How well do first-principles methods describe Ruddlesden-Popper Ca2MnO4 (I41/acd)?

### Lattice constant c
| source | value | notes |
|---|---|---|
| PBE+U | 24.41 Å | calculated |
| expt. | 24.082 Å | X-ray powder diffraction |
| expt. | 24.123 Å | 300 K, neutron powder diffraction |

### Lattice constant a
| source | value | notes |
|---|---|---|
| PBE+U | 5.229 Å | calculated |
| expt. | 5.191 Å | X-ray powder diffraction |
| expt. | 5.187 Å | 300 K, neutron powder diffraction |